Calculated properties

Calculations on Si2GeSn (Pmm2) with PBEsol yield a mean atomic volume of 24 Å^3/atom.
Calculations on MnS (R-3m) with MS2 yield a mean atomic volume of 17 Å^3/atom. In experiments on MnS (F-43m), the volume is 21.95 Å³/atom (diffraction).
With MACE-MPA-0 (machine-learned potential), we obtain for monoclinic Hf2WVO8 (hafnium tungsten vanadium oxide) (#12) (-3% isotropic strain within the (001) plane) a mean atomic volume of 12 Å^3/atom.
With PBEsol, we obtain for Li5Cl4Br (I4/mmm) (at 8 GPa) a mean atomic volume of 14 Å^3/atom.
Calculations on AgAl3 (C2/m) (started as C2/m) with EAM (force field) yield a mean atomic volume of 17 Å^3/atom.
Calculations on IrNi2Au (Pmmm) (at 3 GPa) with PBE yield a mean atomic volume of 13 Å^3/atom.
Calculations on orthorhombic TiTaO4 (titanium tantalum oxide) (#65) (uniaxially strained by -2% along [010]) with CHGNet 0.3.0 (machine-learned potential) yield a mean atomic volume of 11 Å^3/atom.
With MACE-MPA-0 (machine-learned potential), we obtain for tetragonal Ta-Mn-Al compound TaMn4Al8 (#139) a mean atomic volume of 14 Å^3/atom.